1. rock-salt AlN, -1.5% biaxial strain in the (110) plane: DFT (r2SCAN) (remark: without LO-TO splitting) ω_max(Γ) 520 cm⁻¹ [expt.: AlN (F-43m): highest zone-centre phonon 646 cm⁻¹ (film, infrared spectroscopic ellipsometry)]